Calculated properties

| Formula | Space group | Functional | Volume [Å³ per atom] | observed |
|---|---|---|---|---|
| B2 VFe | - | r2SCAN | 12.7 | volume 12.32 Å³/atom (diffraction) |
| tetragonal Ca2Pd5SnGe2 | P4/mbm, tetragonal | r2SCAN | 18.4 | - |
| orthorhombic C4H6FeO6 | P212121, orthorhombic | r2SCAN+U+rVV10 | 9.1 | volume 9.27 Å³/atom (173 K, diffraction) |
| CsCl-type uranium arsenide | - | r2SCAN | 22.2 | UAs (Fm-3m): volume 23.96 Å³/atom (diffraction) |
| tetragonal Cs2USeBr5 | I4mm, tetragonal | r2SCAN+U | 38.3 | - |
| orthorhombic Cs3Cu2Cl5 | Pnma, orthorhombic | r2SCAN+rVV10 | 30.6 | volume 31.67 Å³/atom (diffraction) |
| monoclinic NiFeSi2O6 | C2/c, monoclinic | r2SCAN+U | 10.4 | - |
| orthorhombic Ba2SrGa2Sn2 | Immm, orthorhombic | r2SCAN | 33.8 | - |
| triclinic C24H20FeN10O2 | P-1, triclinic | r2SCAN+rVV10 | 10.2 | - |
| Bi2ZnO4 | P42/mbc | r2SCAN | 16.2 | - |
| NiAs-type manganese selenide | - | r2SCAN | 19.7 | MnSe (P63mc): volume 24.70 Å³/atom (diffraction) |
| V2Rh3Zn | P4/mmm | r2SCAN | 13.5 | - |
| triclinic Fe15Ge8O36 | P-1, triclinic | r2SCAN+U | 11.2 | - |
| SrPt2InSn | P21/m | r2SCAN | 23.3 | - |
| triclinic C24H26N2O2Si2 | P-1, triclinic | r2SCAN+rVV10 | 10.2 | - |
| AlGeBr5 | Cc | r2SCAN+rVV10 | 33.1 | - |
| monoclinic Y2Zn3Ga2 | C2/m, monoclinic | r2SCAN | 19.0 | - |
| RbTlHgCl6 | P312 | r2SCAN+rVV10 | 31.5 | - |
| Ba3Ag11 | Immm | r2SCAN | 24.3 | - |
| trigonal Y3ZnGa2 | P-3m1, trigonal | r2SCAN | 22.6 | - |
| monoclinic Ca2Pt2Al | C2/c, monoclinic | r2SCAN | 21.3 | - |
| orthorhombic Nb6MoRu5 | Immm, orthorhombic | r2SCAN | 15.9 | - |
| monoclinic LiTlFe2I8 | C2/m, monoclinic | r2SCAN+U+rVV10 | 39.5 | - |
| HfNiRuAl | F-43m | r2SCAN | 14.6 | - |
| monoclinic RbLiNpSe3 | P21/m, monoclinic | r2SCAN+rVV10 | 29.5 | - |
| monoclinic La4SiAs2S | P2/m, monoclinic | r2SCAN+rVV10 | 28.7 | - |
| trigonal MoAl5 | P321, trigonal | r2SCAN | 15.1 | volume 15.45 Å³/atom (diffraction) |
| Ti3Ta2Nb2 | C2/m | r2SCAN | 17.6 | - |
| monoclinic Ba2AuGa | P21/m, monoclinic | r2SCAN | 34.4 | - |
| hexagonal NbNiGa | P-6m2, hexagonal | r2SCAN | 14.2 | - |
| monoclinic C18H14N4OS | P21, monoclinic | r2SCAN+rVV10 | 10.0 | - |
| ZrGeMoO6 | P42nm | r2SCAN+U | 11.2 | - |